DFT results

Cu2GaBiO6 (space group R3, #146) by r²SCAN (remark: without LO-TO splitting) -> highest optical phonon frequency at Γ 525 cm⁻¹
2H β-gallium(II) selenide, -0.75% strain applied along the [1-100] axis by r2SCAN+D3(BJ) (remark: without LO-TO splitting) -> highest optical phonon frequency at Γ 312 cm⁻¹; vs experiment: unstrained GaSe (hexagonal layered (beta), P63/mmc): highest zone-centre phonon = 306.4 cm⁻¹ (single crystal, Raman scattering)
PdAl2 (space group Fm-3m), +6.75% shear strain between [110] and [001] by LDA (remark: without LO-TO splitting) -> highest optical phonon frequency at Γ 293 cm⁻¹
SiC (silicon carbide) (space group P3m1, #156), +3% isotropic strain within the (11-20) plane by r²SCAN (remark: without LO-TO splitting) -> highest optical phonon frequency at Γ 879 cm⁻¹; vs experiment: unstrained SiC (3-layer polytype, F-43m): highest zone-centre phonon = 795 cm⁻¹ (Raman)